First-principles data

Crystal; Symmetry; System; measured; Functional; Remark; Ionization potential [eV]
BiSbSTe2; R3m, No. 160; two-dimensional structure, 3-layer-thick film; -; r²SCAN+D4; doubtful; 4.06
GdAgS2 (11-20) surface; R3m, No. 160; 8.8 Å slab; -; GGA-PBE; -; 4.73
orthorhombic cesium lead bromide (010) surface; -; 6.8 Å slab; CsPbBr3 (orthorhombic perovskite, Pnma): ionisation energy 6.53 eV (film, UPS with fitted band onset); GGA-PBEsol; -; 5.87
Hf3Se5S; -; sheet; -; r²SCAN; -; 6.05
antiferrodistortive strontium titanate (100) surface; -; 10.9 Å slab; SrTiO3 (cubic perovskite, Pm-3m): ionisation energy 7.5 eV ((001) face, photoelectron spectroscopy); GGA-PBE; -; 6.39
GeSi2C2Sn (010) surface; Cm, No. 8; 3.4 Å slab; -; vdW-DF-C09; -; 5.00
Bi2SeTe2; R3m; sheet, 1 layer; -; optB88-vdW; doubtful; 6.06
HfSnO4 (100) surface; P-421m, No. 113; 9.7 Å slab; -; HSE06@PBE; -; 9.12
r-boron nitride; R3m, No. 160; two-dimensional structure, 3-layer-thick film; -; GGA-PBEsol; doubtful; 5.66
SnGeS2Se2; Pm, No. 6; two-dimensional structure, 1-layer; -; HSE06@PBE; doubtful; 6.64
Janus SnSSe; P3m1; sheet, 4 layers; -; PBE+rVV10L; doubtful; 6.36
CaZn2As2; P-3m1; (11-20) surface, 4.2 Å film; -; GGA-PBE; -; 4.65
GeSnO4 (100) surface; Cmmm, No. 65; 13.1 Å slab; -; revPBE+D3; -; 7.82
YScInN3 (100) surface; C2/m, No. 12; 9.8 Å slab; -; r²SCAN; -; 3.27
Ge3SSeTe (010) surface; Cm, No. 8; 6.0 Å slab; -; GGA-PBE; -; 5.02
Ge2N2O; Cmc21; (010) surface, 11.7 Å film; -; GGA-PBE; -; 6.62
Al3BAs4 (11-20) surface; R3m, No. 160; 5.8 Å slab; -; HSE06; -; 5.02
HfO2; P42/nmc; (100) surface, 5.3 Å film; -; revPBE; -; 4.51
fluorite SrF2; Fm-3m; (110) surface, 10.0 Å film; SrF2 (Fm-3m): ionisation energy 10.96 eV (printed as work function, Fermi energy plus half the gap); HSE06@PBE; -; 8.22
barite-type barium selenate (100) surface; -; 9.2 Å slab; -; LAK; -; 6.16
ilmenite-type LiNbO3; R-3; (10-11) surface, 8.7 Å film; -; rev-vdW-DF2; -; 7.61
Sn2GeSe6; P-31m; sheet, 1 layer; -; GGA-PBE; -; 5.82
3R-MoS2; R3m; sheet, 2 layers; MoS2 (2H monolayer, P63/mmc): ionisation energy 6.02 eV (monolayer, UPS); rSCAN; doubtful; 5.57
AlN; F-43m; (110) surface, 6.2 Å film; AlN (P63mc): ionisation energy 9.5 eV (air-exposed epitaxial film, unchanged after sputter and anneal, synchrotron ARUPS); GGA-PBE; -; 5.70
chalcopyrite copper aluminum diselenide (110) surface; -; 5.9 Å slab; -; PBE+D3(BJ); -; 5.51
cubic aluminum arsenide (110) surface; -; 14.2 Å slab; AlAs (F-43m): ionisation energy 6 eV; GGA-PBE; -; 5.31
cadmium chloride (CdCl2); R-3m, No. 166; two-dimensional structure, 1-layer; -; PBE+D3(BJ); -; 7.99
Sc2InN3 (001) surface; Immm, No. 71; 9.7 Å slab; -; GGA-PBE; -; 3.80
Mg2SSe (11-20) surface; R-3m, No. 166; 9.4 Å slab; -; GGA-PBEsol; -; 4.89
BiSbI6; P312, No. 149; two-dimensional structure, 3-layer-thick film; -; PBE+D3(BJ); -; 6.06
Ga3AlAs2P2 (010) surface; Cm, No. 8; 5.9 Å slab; -; r²SCAN+D3(BJ)-ATM; -; 5.52
In5GaAs6 (010) surface; Cm, No. 8; 6.5 Å slab; -; GGA-PBE; -; 4.89